Calculated properties

| Crystal | Symmetry | System | Theory | Remark | Result | experiment |
|---|---|---|---|---|---|---|
| Ta | Im-3m, no. 229 | - | DFT (LDA) | - | average DOS within approximately ±0.2 eV of the Fermi level 1.369 states/eV per atom; Fermi-surface average of vF 5.914 10⁵ m/s | - |
| BeCd3S2Se2 | P3m1, no. 156 | biaxial ε∥ = +0.5%, (11-20) plane | DFT-PBEsol | - | mh* (harmonic average over directions) 0.344 m₀; energy difference ΔE with respect to the unstrained lattice 0.269 meV per atom; average in-plane normal stress (+ tensile, − compressive) 0.472 GPa | - |
| Zr2Sn2S7Se | P3m1, no. 156 | at 1 GPa | r2SCAN+rVV10 | - | atomic volume 22.7 Å³ per atom | - |
| NiSi | Pmmn | -1.2% biaxial strain in the (100) plane | PET-MAD-S 1.6 (machine-learned potential) | without LO-TO splitting | ω_max(Γ) 443 1/cm | NiSi (Pnma): highest zone-centre phonon = 398 cm⁻¹ (film, Raman scattering at room temperature) |
| HfZrTiN3 | P3m1 | on the lattice of HfZrVN3 | SCAN | - | average DOS within approximately ±0.2 eV of the Fermi level 0.313 states/eV per atom | - |
| LaScTa2O8 | Cm, no. 8 | ε_[100] = -1%, uniaxial | DFT-PBEsol | - | atomic volume 13.2 Å³ per atom | - |
| HfSiC2 | P63mc | - | DFT-PBE | without LO-TO splitting | ω_max(Γ) 821 1/cm | - |
| RbAgCuBr4 | P42/mmc, no. 131 | biaxial ε∥ = -2%, (100) plane | DFT-PBEsol | - | atomic volume 33.4 Å³ per atom | - |
| perovskite KTaO3 | - | - | DFT (LDA) | - | static relative permittivity 126.7 | static permittivity = 243 (perovskite, 295 K) |
| LiBiCl4 | - | ultrathin sheet | DFT-PBE | - | computed lowest direct bandgap 3.198 eV | - |
| MgZnO2 | R-3m, no. 166 | - | DFT-PBEsol | - | lowest zone-centre optic mode frequency (negative when imaginary) 108.4 1/cm; average high-frequency dielectric constant 4.108; isotropically averaged refractive index n(λ → ∞) 2.027; birefringence Δn (ne − no) -0.039 | - |
| GaAlAsSb | R3m, no. 160 | biaxial ε∥ = -2%, (0001) plane | DFT-PBE | without LO-TO splitting | ω_max(Γ) 330 1/cm | - |
| LaZn2Pt3 | Cmmm | +1.6% uniaxial strain along [010] | PET-OMat-S (machine-learned potential) | - | energy difference ΔE with respect to the unstrained lattice 1.238 meV per atom; stress along the uniaxial loading direction (positive for tension) 1.345 GPa | - |
| LiCdH2 | P4/mmm, no. 123 | - | DFT-r2SCAN | - | average DOS within approximately ±0.2 eV of the Fermi level 0.163 states/eV per atom; Fermi-surface average of vF 9.167 10⁵ m/s | - |
| Y2PdInGe4 | P4/mmm | on the lattice of Y2PdInSn4 | PBE+SOC | - | computed energy band gap 0.00 eV | - |
| Mg6AlSn | P-6m2, no. 187 | biaxial ε∥ = +1.5%, (11-20) plane | DFT (LDA) | - | computed energy band gap 0.00 eV | - |
| defect chalcopyrite ZnIn2Te4 | - | - | HSE06@PBE | - | computed lowest direct bandgap 1.658 eV | smallest direct gap = 1.87 eV (reflectivity) |
| Sr2HfZrO6 | I4/m | on the lattice of Sr2HfTiO6 | DFT-PBEsol | - | computed energy band gap 4.14 eV | - |
| HfCo2 | Fd-3m, no. 227 | cell parameters taken from TiCo2 | DFT-r2SCAN | - | net magnetization 0.49 μB per atom | - |
| ZrSiCSn | P3m1, no. 156 | - | PET-MAD-S 1.6 (machine-learned potential) | - | atomic volume 19.3 Å³ per atom | - |
| ZnGeN2 | P21/c, no. 14 | biaxial ε∥ = -0.75%, (001) plane | DFT-PBEsol | - | energy difference ΔE with respect to the unstrained lattice 1.396 meV per atom; average in-plane normal stress (+ tensile, − compressive) -2.130 GPa | - |
| Y2InN3 | P-3m1, no. 164 | ε_[0001] = +1%, uniaxial | DFT-PBE | - | atomic volume 14.2 Å³ per atom | - |
| hcp Sm | P63/mmc, no. 194 | - | DFT-PBEsol | - | average DOS within approximately ±0.2 eV of the Fermi level 7.880 states/eV per atom; Fermi-surface average of vF 0.661 10⁵ m/s; spin polarisation near the Fermi level 82.51 %; max. atomic spin moment ms 5.701 μB | Sm (phase not stated): ordered moment = 0.15 μB (for Sm, cubic sites, total moment (4f plus conduction), form factor extrapolated to zero angle, neutron diffraction) |
| wolframite-type NiWO4 | - | AFM, alternating (100) planes | DFT-PBE | - | atomic volume 10.8 Å³ per atom | NiWO4 (P2/c): volume = 10.65 Å³/atom (diffraction) |
| Mo2SeTe3 | P3m1, no. 156 | biaxial ε∥ = -0.75%, (0001) plane | DFT-PBE | - | computed lowest direct bandgap 0.976 eV | - |
| Ga2Se2Te | R-3m | on the lattice of Sb2Se2Te | DFT (LDA) | - | average DOS within approximately ±0.2 eV of the Fermi level 0.444 states/eV per atom | - |
| Li2PbNBi | P4mm | - | PET-OMAD-S (machine-learned potential) | - | atomic volume 19.0 Å³ per atom | - |
| thortveitite-type Y2Si2O7 | - | biaxial ε∥ = -1.6%, (100) plane | MACE-MPA-0+D3(BJ) (machine-learned potential) | - | energy difference ΔE with respect to the unstrained lattice 3.786 meV per atom; average in-plane normal stress (+ tensile, − compressive) -2.890 GPa | - |
| FeSi-type CoSi | - | biaxial ε∥ = +0.5%, (111) plane | DFT-PBE | - | computed energy band gap 0.00 eV | - |
| YAlN2 | P4/mmm | - | DFT-PBE | - | lowest zone-centre optic mode frequency (negative when imaginary) -312.0 1/cm | - |
| Ge3Si3N8 | C2, no. 5 | - | DFT-PBE | - | effective mass of electrons 0.34 m₀ | - |
| SiPb | P63/mmc, no. 194 | - | DFT-PBEsol | - | formation energy from the elements 0.53 eV atom⁻¹ | - |